InAl5N4As2 (R3) | PET-OMat-S (machine-learned potential) | cell volume per atom: 16.2 Å^3/atom
orthorhombic HfSe$_{2}$ (Pnma) | PET-MAD-S 1.6+D3(BJ) (machine-learned potential) | cell volume per atom: 20.3 Å^3/atom
trigonal Zr$_{3}$PtSe$_{8}$ (P$\bar{3}$m1), under 3 GPa pressure | HSE06+D3(BJ) | cell volume per atom: 21.5 Å^3/atom
rhombohedral BeZn$_{3}$Se$_{4}$ (R3m) | r²SCAN | cell volume per atom: 21.4 Å^3/atom
triclinic Ta$_{3}$NbAs$_{4}$O$_{4}$ (P1) | MACE-MPA-0 (machine-learned potential) | cell volume per atom: 16.0 Å^3/atom
Al2Ga2P2AsSb (Pmm2) | PET-OMAD-S (machine-learned potential) | cell volume per atom: 22.8 Å^3/atom
orthorhombic Ni$_{4}$AgIn (Cmmm) | HSE | cell volume per atom: 13.1 Å^3/atom
rhombohedral Sc$_{3}$N (R$\bar{3}$c) | DFT-LDA | cell volume per atom: 16.9 Å^3/atom
tetragonal Pd$_{4}$GeSi (P4mm) | PET-OMat-S (machine-learned potential) | cell volume per atom: 15.4 Å^3/atom
rhombohedral CdPbF$_{6}$ (R$\bar{3}$) | SevenNet-l3i5 (machine-learned potential) | cell volume per atom: 12.8 Å^3/atom
rhombohedral Sc$_{2}$Co$_{3}$Ga (R$\bar{3}$m), -1% uniaxial strain parallel to [1$\bar{1}$00] | GGA-PBEsol | cell volume per atom: 13.6 Å^3/atom
half-Heusler TiCoAs (F$\bar{4}$3m) | OFR2 | cell volume per atom: 14.2 Å^3/atom
trigonal Ge$_{4}$SnC$_{3}$ (P3m1) | GGA-PBEsol | cell volume per atom: 15.6 Å^3/atom
rhombohedral Ge$_{2}$Bi$_{2}$STe$_{4}$ (R3m) | r²SCAN+rVV10 | cell volume per atom: 29.9 Å^3/atom
tetragonal Pt$_{5}$Sn$_{2}$ (P4/mmm) | r²SCAN | cell volume per atom: 17.6 Å^3/atom
trigonal Sn$_{3}$PtS$_{3}$Se$_{5}$ (P3m1) | vdW-DF2 | cell volume per atom: 26.8 Å^3/atom
Ba3SrSi8 (R32) | GGA-PBEsol | cell volume per atom: 24.2 Å^3/atom
MgCd2SeTe2 (P3m1) | r²SCAN | cell volume per atom: 32.3 Å^3/atom
AlYO3 (R-3) | r²SCAN | cell volume per atom: 11.3 Å^3/atom [experiment: AlYO3 (P63/mmc): volume 12.34 Å³/atom (diffraction)]
LiNbO3-type ZnTiO3 (R3c), -1.5% uniaxial strain along [0001] | PET-OMAD-S+D3(BJ) (machine-learned potential) | cell volume per atom: 9.9 Å^3/atom
CaCu2Ga3 (P6/mmm) | PET-OMAD-S (machine-learned potential) | cell volume per atom: 16.4 Å^3/atom
trigonal Mg$_{2}$Zn$_{4}$Se$_{5}$Te (P3m1) | HISS | cell volume per atom: 24.9 Å^3/atom
tetragonal LiYSe$_{2}$ (I4$_{1}$/amd) | HSEsol+SOC | cell volume per atom: 22.5 Å^3/atom
BaPdZn2 (R-3m) | TM (remark: doubtful: the cell isn't fully relaxed) | cell volume per atom: 23.5 Å^3/atom